Calculations on KLiLu$_2$O$_4$ (P-3m1, No. 164) with HSE06 hybrid DFT yield an electronic permittivity of 3.15, a lowest optical vibration at Γ of 30 cm⁻¹ and a highest vibration at Γ, with the longitudinal shift of 917 cm⁻¹. With r2SCAN+rVV10, we obtain for AlSb a lattice thermal conductivity in its best direction at 300 K by the Boltzmann equation in r2SCAN of 56.39 W/(m K). With HSE06 hybrid DFT, we obtain for Sr2ZnAs2 (Ibam) a calculated least direct gap of 1.49 eV. With r2SCAN meta-GGA, we obtain for Li$_4$B$_3$C$_5$ (P6$_3$/mmc, No. 194) a bulk modulus of 172 GPa. Calculations on Li$_2$CuGe (F-43m, No. 216) with r2SCAN meta-GGA yield a density of 4.83 g/cm³, an energy above competing phases of -24 meV/atom, a cohesive energy of 3.06 eV/atom and a states at Fermi level of 0.25 per eV per atom. With r2SCAN+rVV10, we obtain for K$_2$ThCl$_6$ (Cmcm, No. 63) (treated as non-magnetic) a calculated band gap of 4.27 eV. With r2SCAN meta-GGA, we obtain for the (112) surface of VSi2 (Ccce) a work function of 4.68 eV. In the lab, VSi2 (P6422) shows a work function of 4.63 eV (photoemission in ultrahigh vacuum). With r2SCAN meta-GGA, we obtain for Y$_2$B$_5$ (P2$_1$/c, No. 14) a magnetic moment of 0.00 μB/atom. Calculations on Rb2HgSiTe4 (C2) with r2SCAN+rVV10 yield a volume of 38.2 Å³/atom. With r2SCAN meta-GGA, we obtain for the MoSi$_2$ (100) surface (Pnma, No. 62) a work function of 5.01 eV. As measured, MoSi2 (I4/mmm) has a work function of 4.5 eV. With Boltzmann equation in r2SCAN+U, we obtain for Ba2MnO4 (I4/mmm) (remark: without scattering by spins) a ratio of the best direction's lattice thermal conductivity to the worst's at 300 K by the Boltzmann equation in r2SCAN+U of 2.49, a lattice thermal conductivity in its worst direction at 300 K by the Boltzmann equation in r2SCAN+U of 2.98 W/(m K) and a mean lattice thermal conductivity in r2SCAN+U at 300 K of 5.95 W/(m K). Calculations on GaSeCl (P-3m1) with QSGW with the vertex yield a band gap by QSGW with the vertex of 4.13 eV and a least direct gap by QSGW with the vertex of 4.13 eV. Calculations on Ni$_2$Ga$_3$ (P-3m1, No. 164) with r2SCAN meta-GGA yield a volume of 13.6 Å³/atom. Measurements on it find a volume of 13.89 Å³/atom (diffraction). Calculations on B3 Cu1 S3 Se1 (#12) with r2SCAN, harmonic yield a lowest optical phonon at Γ (negative if imaginary) by r2SCAN of 76 cm⁻¹, a highest phonon at Γ without the LO shift by r2SCAN of 976 cm⁻¹, a lowest phonon among the waves that double the cell (negative if imaginary) by r2SCAN of 50 cm⁻¹, a most imaginary phonon (negative, or 0 if there is none) by r2SCAN of 0 cm⁻¹, a top of the phonon spectrum by r2SCAN of 980 cm⁻¹ and a mean phonon frequency by r2SCAN of 397 cm⁻¹. Calculations on β-RhBi$_2$ with anisotropic Eliashberg theory in r2SCAN yield a superconducting temperature by anisotropic Eliashberg theory in r2SCAN of 0.0 K. Experiment gives RhBi2 (phase not stated) a superconducting temperature of 2.8 K (half of normal resistance lost). Calculations on the KNaAuSb (010) surface (Pmmn, No. 59) with r2SCAN+rVV10 yield an ionization potential of 2.47 eV. Calculations on HfNb$_4$Cu$_2$ (I4mm, No. 107) with r2SCAN meta-GGA yield a bulk modulus of 161 GPa. Calculations on LaY$_4$Te$_6$ (Cmcm, No. 63) with r2SCAN+rVV10 yield a highest plasma frequency of any direction of 3.41 eV and a difference between the highest and the lowest plasma frequency of 2.27 eV. Calculations on Sr$_3$GeO (Pnma, No. 62) with r2SCAN+rVV10 yield a bulk modulus of 51 GPa. Calculations on RbRh$_5$S$_8$ (C2/m, No. 12) with r2SCAN meta-GGA yield a density of 5.38 g/cm³, an energy above competing phases of 0 meV/atom and a cohesive energy of 4.39 eV/atom. With Boltzmann equation in PET-OMat, on a structure that the potential relaxed and DFT didn't, we obtain for CaV$_2$O$_5$ (Pmmn, No. 59) (temperature: 300) a mean lattice thermal conductivity at 300 K by the Boltzmann equation in a learned potential of 3.90 W/(m K), a lattice thermal conductivity in its best direction at 300 K by the Boltzmann equation in a learned potential of 4.94 W/(m K), a lattice thermal conductivity in its worst direction at 300 K by the Boltzmann equation in a learned potential of 2.69 W/(m K), a ratio of the best direction's lattice thermal conductivity to the worst's at 300 K by the Boltzmann equation in a learned potential of 1.84, a mean lattice thermal conductivity with one isotope of each element at 300 K by the Boltzmann equation in a learned potential of 3.92 W/(m K) and a mean width of the phonons, as a share of their frequency, at 300 K by the Boltzmann equation in a learned potential of 2.40 %. With AMSET without the carriers' screening of phonons (r2SCAN's bands fitted to HSE06's, with spin-orbit coupling), we obtain for Na$_2$In$_2$Bi$_2$Sb$_5$As (Pm, No. 6) a Seebeck coefficient with 10¹⁹ electrons per cm³ at 600 K by AMSET of -208 μV/K and a rate at which polar phonons scatter electrons in the pure crystal at 600 K of 71.8 per ps. With r2SCAN+U, we obtain for NiNbSbO6 (P-421m) a magnetic moment of 0.00 μB/atom. With r2SCAN meta-GGA, we obtain for Dy$_3$Ga$_2$Sn$_3$ (P-62m, No. 189) a resistivity at 300 K of 26.5 μΩ cm. Calculations on MgMnF$_6$ (R-3, No. 148) (temperature: 300) with Boltzmann equation in r2SCAN+U (remark: without scattering by spins) yield a mean lattice thermal conductivity in r2SCAN+U at 300 K of 8.50 W/(m K), a lattice thermal conductivity in its worst direction at 300 K by the Boltzmann equation in r2SCAN+U of 7.55 W/(m K) and a ratio of the best direction's lattice thermal conductivity to the worst's at 300 K by the Boltzmann equation in r2SCAN+U of 1.38. Calculations on Ca$_2$LuO$_2$N (I4/mmm, No. 139) (temperature: 300, grain: 20) with r2SCAN meta-GGA yield a lattice thermal conductivity along c at 300 K by the Boltzmann equation in r2SCAN of 8.19 W/(m K). Calculations on TiNb$_2$As$_2$Te$_2$ (P-3m1, No. 164) with r2SCAN+rVV10 yield a density of 6.99 g/cm³, an energy above competing phases of 70 meV/atom, a cohesive energy of 4.96 eV/atom and a states at Fermi level of 0.50 per eV per atom. With HSE06 hybrid DFT, we obtain for Ca$_3$N$_2$ (C2/m, No. 12) a calculated band gap of 2.42 eV. As measured, Ca3N2 (α, anti-bixbyite, Ia-3) has a band gap of 1.55 eV. Calculations on Cs$_2$WO$_2$F$_4$ (Cm, No. 8) with r2SCAN meta-GGA yield a magnetic moment of 0.00 μB/atom. With r2SCAN+DMFT at 600 K with a fixed double counting, paramagnetic, from the conductivity under 0.5 eV, we obtain for FeNiSi$_2$ (P2$_1$, No. 4) (double counting: fixed, bands: r2scan, kelvin: 600, wavelength: 5000) a plasma energy of the conductivity under 0.5 eV by DMFT of 1.78 eV. Calculations on Zr$_5$Al$_3$ (P-3m1, No. 164) (spin-orbit: if heavy) with r2SCAN meta-GGA yield a logarithmic mean energy of the phonons that couple in r2SCAN, with any correction for spin-orbit coupling of 15.6 meV, a London penetration depth without defects in r2SCAN, with any correction for spin-orbit coupling of 100 nm, a coherence length without defects of 130 nm, a spread of the superconducting gap over the Fermi surface in r2SCAN, with any correction for spin-orbit coupling of 34 % and a product of λ and the phonons' mean square energy in r2SCAN, with any correction for spin-orbit coupling of 174 meV². Calculations on Ho5In3Al (P63/mcm) with GGA-PBEsol yield a formation energy of -0.45 eV/atom.